With PET-OMat-S (machine-learned potential), we obtain for α-Zr (P63/mmc, hexagonal) (+2% strain along [11-20], no Poisson relaxation) (remark: without LO-TO splitting) a highest-frequency Γ mode without LO–TO splitting of 135 cm⁻¹.
Calculations on LiCuFeO2 (Pnma, orthorhombic) with PBE+U yield a lattice parameter along the a axis of 5.961 Å, a lattice parameter b of 3.052 Å and a unit-cell edge length c of 12.02 Å.
With SCAN, we obtain for Nb3Ru2Al7 (Fmmm, orthorhombic) ((100) biaxial strain, ε∥ = -1.5%, ε⊥ = 0) a density of electronic states g(E) within roughly 0.4 eV on either side of the Fermi level of 0.633 states/eV per atom.
Calculations on Zr2CoCu (Pm, monoclinic) (under uniaxial strain of -1.5% in the [001] direction) with EAM (force field) (remark: doubtful: it relaxed to a cell whose proportions differ from the given one's by over 8%) yield a V/N of 16.2 Å3/atom.
With LDA, we obtain for AgCuPdSn (F-43m, cubic) a heat of formation of -0.15 eV/atom.
Calculations on Ba3ZrTi2O9 (P4mm, tetragonal) ((001) biaxial strain, ε∥ = -3.6%, ε⊥ = 0) with PBEsol yield a strain energy per atom of 48.98 meV per atom and a ⟨σ∥⟩ (tension positive) of -17.29 GPa.
With PBEsol, we obtain for anti-CdCl2-type Cs2O a wavenumber of the lowest-lying optical phonon at the Brillouin zone centre (negative if imaginary) of 49.56 cm⁻¹, an average electronic part of the relative permittivity of 4.603 and a directionally averaged long-wavelength refractive index of 2.145.
Calculations on YAu2 (P6/mmm, hexagonal) (under an applied pressure of 3 GPa) with MACE-MPA-0 (machine-learned potential) yield a bulk modulus B of 109 GPa.
Calculations on Ti3AlB (Pm-3m, cubic) (under uniaxial strain of -1.2% in the [110] direction) with PBE yield a calculated electronic band gap of 0.00 eV.
Calculations on thortveitite (Sc2Si2O7) (C2/m) with r2SCAN yield a V/N of 11.6 Å3/atom. Experiment gives it a volume of 11.47 Å³/atom (diffraction).
Calculations on ordered Ge0.5Si0.5O2 (C2, monoclinic) (under uniaxial strain of -1.2% in the [100] direction) with PBE yield a strain energy per atom of 0.581 meV per atom and a uniaxial stress (+ tensile, − compressive) of -0.716 GPa.
Calculations on TiGe2S2O4 (P1, triclinic) with PBEsol yield a heat of formation of -1.55 eV/atom.
With PBEsol, we obtain for NiAuSn8 (C222, orthorhombic) a V/N of 23.5 Å3/atom.
With SevenNet-0 (machine-learned potential), we obtain for IrCoNi2Si8 (Cm, monoclinic) a V/N of 13.8 Å3/atom.
Calculations on ordered In0.5Al1.5O3 (Cm, monoclinic) (at the lattice parameters of InGa3O6) with PBEsol yield an average electron effective mass of 0.32 m₀.
Calculations on SnBrI (P3m1, trigonal) (at the lattice parameters of PbBrI) with LDA yield an elastic tensor component C33 of 18.80 GPa and an elastic tensor component C44 of 8.16 GPa.
With HSE06@PBE, we obtain for Ge2SiN4 (Cc, monoclinic) (biaxially strained by +1.5% in the (100) plane) a calculated min. direct gap of 4.015 eV.
Calculations on GaAlPSb (P3m1) with PET-OMAD-S (machine-learned potential) yield a heat of formation of -0.19 eV/atom.
With PBE+D3(BJ), we obtain for Sb2Se3 (Pnma, orthorhombic) (biaxially strained by -1.5% in the (100) plane) a calculated min. direct gap of 0.783 eV. Experimentally, unstrained Sb2Se3 (orthorhombic, Pnma) has a smallest direct gap of 1.17 eV (298 K).
With PET-OMat-S (machine-learned potential), we obtain for Ti2AgIn (P4mm, tetragonal) a heat of formation of -0.06 eV/atom.
With PBE, we obtain for SrSi2 (P6/mmm) a density of electronic states g(E) within roughly 0.2 eV on either side of the Fermi level of 0.605 states/eV per atom and a mean Fermi speed of 6.293 10⁵ m/s.
Calculations on cinnabar-type HgSe (at the lattice parameters of HgS) with r²SCAN+D3(BJ) yield a calculated electronic band gap of 0.83 eV. In experiments on unstrained HgSe (F-43m), the band gap is 0.0 eV (zero-gap material).
Calculations on Ti3Pd4NiSi8 (Pm, monoclinic) (under uniaxial strain of -1% in the [100] direction) with PET-OMat-S (machine-learned potential) yield a V/N of 14.6 Å3/atom.
Calculations on Al2ScIn3N6 (C2, monoclinic) with r2SCAN yield a harmonic mean of the directional hole effective masses of 0.595 m₀.